Simulation summary

2H-WTe$_{2}$ in P6$_{3}$/mmc, atomically thin sheet, 1-layer slab; DFT-LDA; VBM depth below vacuum: 4.94 eV
AlCr$_{2}$As in P2$_{1}$, (100) slab, d$_{slab}$ = 9.3 Å; GGA-PBEsol (remark: doubtful); density of states within about 0.2 eV of the Fermi energy: 0.762 states/eV per atom; spin polarisation near the Fermi level: 5.99 %; maximum spin magnetic moment on a single atom: 2.317 Bohr magnetons
BiSbSeTe$_{2}$ in R3m; PBE0@PBE; calculated band-gap energy: 0.89 eV
BiIn$_{2}$ in P$\bar{6}$m2, (11$\bar{2}$0) slab, d$_{slab}$ = 5.4 Å; r²SCAN; vacuum work function: 4.00 eV
ordered In$_{0.5}$Ga$_{0.5}$Se, neutral indium-on-gallium antisite defect ($\mathrm{In_{Ga}}$) in a sheet, 32-atom supercell; TPSS; VBM depth below vacuum: 5.96 eV
SnRb$_{2}$I$_{6}$ in Fm$\bar{3}$m; PET-OMAD-S (machine-learned potential); Voigt–Reuss–Hill shear modulus: 5.67 GPa; E$_{VRH}$: 14.69 GPa; C11: 16.54 GPa; C12: 9.65 GPa; C44: 7.92 GPa; polycrystalline Poisson's ratio ν (Hill average): 0.295
Zr$_{3}$CN in R3c, neutral missing nitrogen atom ($\mathrm{V_{N}}$), 30-atom supercell; GGA-PBE; density of states within about 0.4 eV of the Fermi energy: 0.626 states/eV per atom
Co2AgCu4 in C2/m; GGA-PBE; net spin moment: 0.47 Bohr magnetons per atom
ordered Ga$_{0.75}$Al$_{0.25}$N in P3m1, (11$\bar{2}$0) slab, d$_{slab}$ = 6.3 Å; DFT-LDA; VBM depth below vacuum: 6.21 eV
Zn$_{2}$Cd$_{3}$BeS$_{6}$ in P3m1, bismuth-on-cadmium substitution ($\mathrm{Bi_{Cd}}$) (site 1 of 3), 1 out of 9; r²SCAN; calculated max. energy gap near E$_{F}$: 1.592 eV; calculated energy gap between occupied and unoccupied states: 0.000 eV
hexagonal close-packed Tc, (10$\bar{1}$0) slab, d$_{slab}$ = 11.8 Å; GGA-PBEsol; average nearest-neighbor distance: 2.651 angstrom; height difference between the highest and lowest nuclei in the film: 9.997 angstrom; separation of the closest pair of atoms: 2.615 angstrom
Si$_{3}$CGe$_{2}$ in P3m1, neutral missing carbon atom ($\mathrm{V_{C}}$), 24-atom supercell; GGA-PBEsol; average outward movement of the atoms coordinating the defect site: -1.289 angstrom; maximum host-atom displacement: 1.289 angstrom
ordered In$_{0.75}$Ga$_{0.25}$N in P3m1, neutral indium-on-gallium antisite defect ($\mathrm{In_{Ga}}$), 32-atom supercell, referenced to the pure elements; PET-OMat-S+D3(BJ) (machine-learned potential); formation enthalpy: 0.67 eV
GaIn$_{2}$Sb$_{3}$ in P3m1; PET-OMAD-S (machine-learned potential); lowest zone-centre optic mode frequency (negative when imaginary): 34.37 cm⁻¹
ZrCl$_{4}$ in P2/c, neutral missing chlorine atom ($\mathrm{V_{Cl}}$) (2-fold site), 30-atom supercell; PBE+D3(BJ); average outward movement of the atoms coordinating the defect site: 0.320 angstrom; maximum host-atom displacement: 0.383 angstrom
ordered Ge$_{0.5}$Si$_{0.5}$C in P3m1, neutral hydrogen interstitial ($\mathrm{H_{i}}$), 36-atom supercell; GGA-PBE; calculated max. energy gap near E$_{F}$: 1.823 eV
CoRh in P6$_{3}$/mmc; GGA-PBEsol; volume: 12.3 A^3/atom
Cd3TeO6 in P21/c, N substituting for O (site 2 of 3), 8.33% N; GGA-PBE; calculated max. energy gap near E$_{F}$: 0.570 eV; calculated energy gap between occupied and unoccupied states: 0.368 eV
ZrCuSiAs in P4/nmm, neutral Cu vacancy, 32-atom cell; GGA-PBE; density of states within about 0.4 eV of the Fermi energy: 0.191 states/eV per atom
α-cristobalite SiO$_{2}$, (001) slab, d$_{slab}$ = 7.1 Å; HSE; calculated direct gap E$_{g}$,dir: 5.280 eV; vs experimental value: bulk SiO2 (P42/mnm): optical gap = 8.75 eV (single crystal, 290 K, optical absorption threshold)
In2GaAlSb4 in P-4m2; PET-OMat-S (machine-learned potential); formation enthalpy: -0.12 eV per atom
PdCo$_{2}$ in I4/mmm, (110) slab, d$_{slab}$ = 3.7 Å; GGA-PBE; net spin moment: 1.43 Bohr magnetons per atom
ordered SnSe$_{0.5}$Te$_{0.5}$ in R$\bar{3}$m, (11$\bar{2}$0) slab, d$_{slab}$ = 8.8 Å; HSE03; VBM depth below vacuum: 4.81 eV
SnSSe in P6$_{3}$mc, atomically thin sheet, 1-layer slab; HSE06@PBE; calculated direct gap E$_{g}$,dir: 2.169 eV